First-principles data

Y6Au5Sn (Cmmm), (010) surface, 22.8 Å film | r²SCAN+D3(BJ) | work function 3.42 eV
Ag₂Cu₇ (P3̄1m, No. 162), (112̄0) surface, t_film = 4.6 Å | r²SCAN+D3(BJ)-ATM (remark: doubtful: it includes the strain energy of another functional's geometry) | surface energy 1.67 J/m²
LaPdAl₁₁ (C2/m, No. 12), copper atom occupying a palladium lattice site, 1 of 4 replaced | DFT-PBEsol | substitution energy 1.57 eV
Ca₄Cu₃AgTe₄F₄ (I4̄2m, No. 121) | LAK (remark: doubtful: it includes the strain energy of another functional's geometry) | energy of mixing from CaCuTeF and CaAgTeF in the P4/nmm structure 14.96 meV/atom
FeCo₂Ge₂ (Pmma, No. 51), zinc atom occupying a cobalt lattice site (11-fold site), 1 of 12 replaced | DFT (r2SCAN) | density of states within about 0.4 eV of the Fermi level 0.571 states/eV per atom | spin polarisation near the Fermi level -28.69 % | net spin moment of the cell 20.6 μB | largest spin moment on one atom 2.842 μB
La₈As₃PSe₄ (C2, No. 5) | AM05 (remark: doubtful: it includes the strain energy of another functional's geometry) | energy of mixing from La2AsSe and La2PSe in the C2/c structure 0.483 meV/atom
Pt₂NiGe₄ (R3̄m, No. 166) | MACE-MPA-0 (machine-learned potential) | formation energy -0.34 eV per atom
V₂FeGa (Ama2, No. 40), (110) surface, t_film = 3.7 Å | DFT-PBEsol | density of states within about 0.2 eV of the Fermi level 1.026 states/eV per atom
Mg₆Si₂N (Fm3̄m, No. 225) | DFT (LDA) | computed band gap 0.00 eV
Rb₂NiCl₅ (I4mm, No. 107) | hybrid DFT (HSE06) | computed band gap 1.72 eV
PtCu₃ (I4/mmm, No. 139), (100) surface, t_film = 5.6 Å | r²SCAN+D3(BJ)+SOC (remark: doubtful: it includes the strain energy of another functional's geometry) | surface energy 2.42 J/m²
RbKAgP (Amm2, No. 38), strontium atom occupying a rubidium lattice site, 1 of 8 replaced | BLYP (remark: doubtful: it includes the strain energy of another functional's geometry) | substitution energy 0.08 eV
HfTa₅W₆ (Immm, No. 71), (001) surface, t_film = 6.8 Å | DFT (LDA) | work function 4.75 eV
MoCo₂Ni (I4̄m2, No. 119), (100) surface, t_film = 5.3 Å | DFT (r2SCAN) | mean distance to the nearest neighbour 2.479 Å | distance between the film's outermost nuclei 3.658 Å | shortest distance between two atoms 2.452 Å
rubidium bromide (RbBr) (R3m, No. 160) | DFT-PBEsol | elastic constant C44 8.98 GPa | Poisson's ratio (Hill average) 0.298 | longitudinal speed of sound in a polycrystal 2.542 km/s | transverse speed of sound in a polycrystal 1.365 km/s | elastic Debye temperature 132.6 K; vs lab value: RbBr (Fm-3m): transverse speed of sound 1.403 km/s (isotropic speed), Debye temperature 131 K (calorimetric, low-temperature limit); RbBr (rock salt, Fm-3m): Poisson's ratio 0.297 (single crystal, 300 K, Hill average of measured single-crystal constants, ultrasonic pulse), longitudinal speed of sound 2.585 km/s (single crystal, 295 K, Hill average of single-crystal constants, ultrasonic pulse)
Y₃SnC (R3̄m, No. 166) | DFT (r2SCAN) | density of states within about 0.4 eV of the Fermi level 0.413 states/eV per atom